r²SCAN predicts that Sr2F5 in C2/m has a ΔE$_f$ of -3.61 eV atom⁻¹. r2SCAN+rVV10 predicts that a neutral missing selenium atom (v$_{Se}$) in triclinic As4 Se8 Si1 in No. 2 has a vacancy-induced Δμ$_{tot}$ of 0.00 μ_B. QSGW with the vertex gives tetragonal Cd3 Hg1 Te4 in No. 121 an E$_g$ (QSGW with vertex corrections) of 1.40 eV and a minimum vertical gap E$_g$,dir at the vertex-corrected QSGW level of 1.40 eV. As measured, Cd0.75Hg0.25Te (alloy, F-43m) has an optical gap of 1.03 eV (film, electrodeposited, annealed at 300 C, optical absorption) and an optical gap of 1.15 eV (film, electrodeposited as x = 0.72, annealed at 300 C with Hg loss, optical absorption). PBEsol predicts that the (111) surface plane of cubic Ni7 Si1 in No. 225 has an E$_{surf}$ of 2.20 J m-2. HSE06+D3 predicts that Pt4Te3Br4 in P-1 has a volume per atom of 25.7 Å3/atom. r²SCAN gives the (10$\bar{1}$0) surface plane of hexagonal Al1 C2 Cr3 in No. 194 a workfunction of 4.42 eV. r²SCAN gives the (001) surface plane of orthorhombic Ga6 Rh5 in No. 71 an E$_{surf}$ of 1.21 J m-2. LDA predicts that Ta4BTe8 in Pbam (compare: elements) has a V$_0$ (LDA) of 24.82 Å3/atom and a formation energy in the local density approximation of -0.425 eV atom⁻¹. In the lab, it shows a volume of 25.30 Å³/atom (diffraction). the study of a defect (r2SCAN+rVV10, against HSE06's band edges) gives interstitial silver (Ag$_{i}$) in monoclinic Ge1 Te6 Ti1 in No. 12 a defect formation enthalpy at mid-gap E$_F$ under the growth conditions most favourable to the defect of 0.36 eV and a midgap interstitial formation energy E$_{form}$ relative to the elemental phase of 0.25 eV. r2SCAN+rVV10 predicts that beta-niobium(V) oxynitride has a ΔE$_f$ of -2.05 eV atom⁻¹. r²SCAN predicts that the (101) surface plane of triclinic Al6 Lu17 O36 Ru1 in No. 1 (remark: may be polar) has an E$_{surf}$ of 1.70 J m-2. r²SCAN gives VMoO3 in R3c a magnetization M of 0.00 Bohr magnetons per atom. r²SCAN predicts that Y6Se2S3 in C2/m has a theoretical density of 5.01 g cm⁻³, a signed distance to the hull of all other phases (positive above) of 14 meV/atom, a cohesive energy per atom of 5.48 eV atom⁻¹ and a density of states at the Fermi level of 0.40 per eV per atom. r²SCAN predicts that tetragonal C1 Lu4 Pb2 in No. 139 has a volume per atom of 24.4 Å3/atom. r2SCAN+U gives monoclinic Cr1 F4 Na2 in No. 14 a ΔE$_f$ of -2.87 eV atom⁻¹. r2SCAN+rVV10 gives triclinic Bi7 Fe1 S48 Sb24 in No. 1 a volume per atom of 25.0 Å3/atom.